When KLuGeSe3 (space group P21/m) is calculated with HSE06, the calculated least direct gap is 1.61 eV and the calculated band gap with spin-orbit coupling is 1.50 eV. We ran HSE06 on NbLi2OF5 (space group C2) and found that its calculated least direct gap is 6.57 eV and its calculated band gap with spin-orbit coupling is 6.56 eV. We ran HSE06 on Ga2RaSiS6 (space group P1) and found that its calculated least direct gap is 4.12 eV, its calculated band gap with spin-orbit coupling is 3.99 eV and its calculated least direct gap with spin-orbit coupling is 4.12 eV. We ran r2SCAN on Ag6Ge2O7 (space group P21) and found that its calculated least direct gap is 0.42 eV. We ran HSE06 on MoLa2CaO6 (space group P21/c) and found that its calculated least direct gap is 1.91 eV. When FeTlNaBr5 (space group C2/c) is calculated with HSE06, the calculated least direct gap is 2.48 eV and the calculated band gap with spin-orbit coupling is 2.39 eV. When SnNa2O3 (space group C2/m) is calculated with r2SCAN, the calculated least direct gap is 3.54 eV and the calculated band gap with spin-orbit coupling is 3.43 eV. In experiments on SnNa2O3 (C2/c), the band gap is 4.2 eV (powder, diffuse reflectance at room temperature). We ran HSE06 on C4H16ClN8NpO6 (space group C2/c) and found that its calculated least direct gap is 4.24 eV. We ran HSE06 on Ni3P2O8 (space group P-1) and found that its calculated least direct gap is 4.11 eV. Measurements on Ni3P2O8 (P21/c) find a band gap of 4.74 eV (powder, diffuse reflectance). When Na4CmO4 (space group C2/m) is calculated with HSE06, the calculated least direct gap is 1.84 eV and the calculated band gap with spin-orbit coupling is 1.79 eV. We ran HSE06 on C8H20ClCrNO3 (space group C2) and found that its calculated least direct gap is 4.65 eV and its calculated band gap with spin-orbit coupling is 4.62 eV. When C4H12Cu2F4N2O4 (space group C2/c) is calculated with HSE06, the calculated least direct gap is 4.20 eV.